Simulation summary

According to PET-MAD-S 1.6 (machine-learned potential), a two-dimensional structure of InGaSe₃ (uniaxial strain of +2% in the sheet plane, transverse to the shortest primitive vector, no Poisson relaxation) has an E(ε) − E(0) of 2.806 meV per atom and a σ_2D (uniaxial, tensile positive) of 1.609 N/m.

At the GGA-PBEsol level, defect chalcopyrite CdGa2Se4 (I-4) (-1.5% biaxial strain in the (001) plane, other dimensions held) shows a theoretical bandgap energy of 1.29 eV. As measured, unstrained CdGa2Se4 (defect chalcopyrite, I-4) has a band gap of 2.43 eV (298 K).

According to vdW-DF-cx, trigonal Se ((0001) biaxial strain, ε = -0.5%) has a volume of 25.2 Å^3/atom. In the lab, unstrained Se (P3121) shows a volume of 27.26 Å³/atom (diffraction).

According to vdW-DF-C09, InNbC₂ (P6₃mc, #186) ((112̄0) biaxial strain, ε = -1.2%) (remark: doubtful: the gap is so narrow that the bands may be inverted) has a hole eff. mass (directional harmonic avg.) of 0.729 m_0.

At the GGA-PBEsol level, a two-dimensional structure of InI (-0.8% equibiaxial in-plane strain) shows a mean nearest-neighbour distance of 3.172 Å, a vertical height h between the lowest and highest atoms of 3.536 Å, a distance from indium to the closest atom in its first coordination shell of 3.172 Å and a longest In bond length in the first coordination shell of 3.363 Å.

According to GGA-PBEsol, Ba2RuPbO6 (P4/mmm) has a volume of 14.6 Å^3/atom.

At the HSE06@PBE level, LiInCl₄ (R3̄m, #166) (under 6 GPa) shows a theoretical bandgap energy of 3.57 eV.

According to HSE06@PBE, Ge3Si3N8 (R3) has a theoretical minimum direct band gap of 4.410 eV.

At the PET-OMat-S (machine-learned potential) level, SiO₂ (P6₂22, #180) ((0001) biaxial strain, ε = -0.5%) shows a volume of 14.0 Å^3/atom. In the lab, unstrained SiO2 (P6222) shows a volume of 13.23 Å³/atom (diffraction).

According to rev-vdW-DF2, ordered MoS₀.₂₅Se₁.₇₅ (Pm, #6) (+2.4% axial strain along [100] at fixed cross-section) has a theoretical minimum direct band gap of 1.111 eV.

At the r²SCAN level, Ga₂S₃ (R3̄c, #167) shows a theoretical minimum direct band gap of 0.944 eV. Experimentally, Ga2S3 (monoclinic, Cc) has a band gap of 3.05 eV (single crystal, 300 K, thermoreflectance).

At the GGA-PBEsol level, CaF2-type NiSi₂ shows a bulk modulus of 159 GPa.

At the HSE06@PBE level, AlB₅N₆ (Amm2, #38) shows a theoretical bandgap energy of 4.66 eV.

According to GGA-PBEsol, LiH (Fm3̄m, #225) (-3% biaxial (111) strain at constant perpendicular cell length) (remark: without LO-TO splitting) has a highest-frequency Γ mode without LO–TO splitting of 692 cm⁻¹. As measured, unstrained LiH (Fm-3m) has a highest zone-centre phonon of 592 cm⁻¹ (zone-centre TO phonon).

According to GGA-PBE, cubic Mo₄GaSe₈ has an E_f of -0.59 eV/atom.

At the LDA level, a two-dimensional structure of PbZnSe₂ (+1.5% equibiaxial in-plane strain) (remark: without LO-TO splitting) shows a highest-frequency Γ mode without LO–TO splitting of 253 cm⁻¹.